Calculated properties

According to TASK, tetragonal perovskite SRO [I4/mcm] (-0.5% biaxial strain in the (110) plane) has a net spin moment of 0.41 μB/atom. In experiments on unstrained SrRuO3 (orthorhombic distorted perovskite (GdFeO3 type), Pnma), the saturation moment per atom is 0.28 μB (high-field magnetization).
At the PET-MAD-S 1.6 (machine-learned potential) level, In5AlP4As2 [P3m1] (remark: without LO-TO splitting) shows a highest phonon wavenumber at q = 0 (without LO–TO splitting) of 424 cm⁻¹.
According to DFT-HSE06, CsO4Br [F-43m] (on the lattice of CsO4Cl) (remark: doubtful: two programs disagree under PBEsol; without LO-TO splitting) has a highest phonon wavenumber at q = 0 (without LO–TO splitting) of 910 cm⁻¹.
At the DFT-HSE06 level, CSi9 [R3m] shows an average volume per atom of 18.1 Å3/atom.
At the DFT (LDA) level, SrBi2O6 [P-31m] (+1.5% biaxial strain in the (10-10) plane) shows a calculated minimum direct band gap of 1.613 eV.
At the DFT-PBEsol level, TaMoW3 [I4mm] shows a heat of formation of -0.08 eV per atom.
At the HSE06+D3 level, CaClI [C2/m] shows a cell length a of 14.35 Å, a unit-cell parameter b of 4.336 Å, a unit-cell parameter c of 7.422 Å, a ρ of 3.124 g/cm^3, a mean nearest-neighbour (NN) spacing of 2.877 Å and a conventional-cell β of 111.2 °.
At the DFT-PBEsol level, NbFeIr6 [P-6m2] (remark: not the ground state) shows a net spin moment of 0.33 μB/atom.
According to DFT (LDA), HfAu [P4/nmm] has an average volume per atom of 18.1 Å3/atom.
At the DFT-PBEsol level, Au2AgNiIn2 [C2] shows a lowest zone-centre optic mode frequency (negative when imaginary) of 29.29 cm⁻¹.
At the DFT-r2SCAN level, monoclinic aluminum niobate shows a calculated E_gap of 4.04 eV.
According to r2SCAN+D3(BJ), NaTaOCl4 [C2] (remark: doubtful) has a directional harmonic mean hole mass ⟨1/mh*⟩⁻¹ of 2.779 m0.
According to PET-OMat-S (machine-learned potential), TiIrCoGe [I-4m2] (+1% uniaxial strain along [001]) has an average volume per atom of 13.6 Å3/atom.
At the HISS+SOC level, In2Ga5AlN8 [P3m1] shows a calculated minimum direct band gap of 2.054 eV.
At the DFT-PBEsol level, ordered Ga0.25Al0.75N [R3m] (+1% biaxial strain in the (0001) plane) shows an elastic strain energy of 3.071 meV/atom and a mean biaxial stress (tension positive) of 4.622 GPa.
According to DFT-PBEsol, Ba2In [I4/mcm] has a lowest zone-centre optic mode frequency (negative when imaginary) of -48.97 cm⁻¹.